DFT results

formula; space group; system; method; result; measured
CuPt-ordered In0.5Al0.5P; R3m; (11-20) surface plane, slab thickness = 4.1 Å; HSE06@PBE; theoretical energy gap 2.81 eV; In0.5Al0.5P (zincblende random alloy, F-43m): smallest direct gap = 2.6 eV (film, low-temperature optical absorption)
Al1 Cu1; P-6m2; (11-20) surface plane, slab thickness = 8.3 Å; DFT-r2SCAN; N(E) within ~0.2 eV of E_F 0.343 states/eV per atom; -
ordered PbS0.5Se0.5; R-3m; neutral point defect S_i, 28-atom cell, μ_i = μ_i(pure element); PET-OMat-S (machine-learned potential); ΔE_f 1.18 eV; -
cubic boron nitride; -; (110) surface plane, slab thickness = 10.3 Å; non-SCC DFTB+LJ (tight binding); surface energy σ 1.73 J m⁻²; -
filled skutterudite LaRu4P12; -; neutral point defect Ru_P, 34-atom cell, μ_i = μ_i(pure element); DFT-r2SCAN; ΔE_f 3.08 eV; -
BiSb3Se3Te3; -; neutral Se-on-Te antisite (site 3 of 3) in a sheet, 20-atom cell, from the pure elements; DFT-PBEsol; ΔE_f -0.18 eV; -
ordered Sc0.8Al0.2N; I4/mmm; (110) surface plane, slab thickness = 4.5 Å; PET-MAD-S 1.6 (machine-learned potential); surface energy σ 1.31 J m⁻²; -
hexagonal diamond Sn; P63/mmc; (10-10) surface, 8.0 Å film, hydrogen-capped; DFT-PBEsol; surface energy referenced to the bulk and molecular H2 0.410 J m⁻²; -